Computed values

* TaVAl2 intermetallic (P4/mmm): DFT (PBEsol) calculated band gap 0.00 eV
* monoclinic copper germanium sulfide: M06-SX calculated band gap 1.55 eV; vs experiment: band gap 1.65 eV (powder, 295 K, quantum-efficiency edge)
* Nb2TiSnS8 (niobium titanium tin sulfide) (P-1): r²SCAN+rVV10 calculated band gap 0.00 eV
* Hg2Zn3S2Te3 (Imm2), uniaxial strain ∥ [100]: +1%: HSE12+SOC calculated band gap 0.85 eV
* Cu2InGaTe4 (copper indium gallium telluride) (I-4): HSE06 hybrid DFT calculated band gap 1.56 eV; vs experiment: Cu2InGaTe4 (alloy, I-42d): band gap 1.27 eV (film, optical absorption)
* Hg2Zn2Se3Te (C2): HSE06 hybrid DFT calculated band gap 0.87 eV
* CAS2 (P-3): HSE06 hybrid DFT calculated band gap 6.82 eV
* SrSiN2 (I-42d), on the lattice of SrGeN2: GW (G0W0 from HSE06) calculated band gap 4.77 eV; vs experiment: unstrained SrSiN2 (P21/c): band gap 4.2 eV (powder, diffuse reflectance)
* SOCl2 (P21/m), at 2 GPa: TASK calculated band gap 3.77 eV
* titanium monotelluride (Pnma): HSE06 hybrid DFT calculated band gap 0.00 eV
* GaAl2N3 (gallium aluminum nitride) (I4/mmm): HLE17 calculated band gap 3.11 eV; vs experiment: GaAl2N3 (alloy, P63mc): band gap 4.87 eV (film, optical transmittance and reflectance)
* WVN (tungsten vanadium nitride) (P2/m): HSE06 hybrid DFT calculated band gap 0.00 eV
* MgHg2ZnTe4 (magnesium mercury zinc telluride) (P3m1): v2-sregTM calculated band gap 0.41 eV
* HfSi4C3Ge2 (Cm): HSE06 hybrid DFT calculated band gap 0.00 eV
* In2Ga2PAs3 (R3m), pressure: 4 GPa: HSE06 hybrid DFT calculated band gap 0.85 eV
* BaMgCd intermetallic (P-6m2): SG4 calculated band gap 0.00 eV
* ZnGeAsSb (Cc): HSEsol+SOC calculated band gap 0.47 eV
* 2H-vanadium ditelluride: MS0 calculated band gap 0.17 eV
* Cd3Zn2Se2Te3 (Imm2), -2% biaxial strain parallel to (010): HSE06 hybrid DFT calculated band gap 1.40 eV
* Ga3AlBSb5 (Imm2): r²SCAN+SOC calculated band gap 0.00 eV
* Zr4FeNi intermetallic (I422): HISS calculated band gap 0.00 eV
* In3AlP4 (I-42m): DD-RSH-CAM calculated band gap 1.95 eV; vs experiment: In3AlP4 (alloy, P63mc): band gap 2.05 eV (nanostructure, 300 K, cathodoluminescence)
* SnPt2S2Se4 (C2/m): HSE06+D3(BJ) calculated band gap 0.49 eV
* HfTaNi4Si4 (Cmmm): HSEsol calculated band gap 0.00 eV
* Fe3GaSi2 (iron gallium silicide) (P4/mmm): HISS calculated band gap 0.00 eV
* Zr3Ti3Ge2As (P-62m), biaxially strained by +2% in the (0001) plane, cell otherwise fixed: HISS calculated band gap 0.00 eV
* TiTa2Ru intermetallic (Immm): HSE12s calculated band gap 0.00 eV
* Na4Ag2Br5Cl (Cmmm): DFT (PBEsol) calculated band gap 1.76 eV
* LiHfPtAl (F-43m), on the lattice of LiHfPtIn: B1WC calculated band gap 1.79 eV
* ordered ZnSe0.25S0.75 (P-43m): DFT (PBEsol) calculated band gap 1.79 eV
* ZrSe2Br2 (C2/m), -3.6% biaxial strain parallel to (001): DD-RSH-CAM+SOC calculated band gap 2.50 eV
* Bi2OS2 (P4/nmm), biaxially strained by +3% in the (001) plane, cell otherwise fixed: mBEEF calculated band gap 1.12 eV; vs experiment: Bi2OS2 (P4/nmm): optical gap 0.99 eV (from a Tauc plot that assumes a direct transition, at an unstated temperature, by diffuse reflectance, on a powder)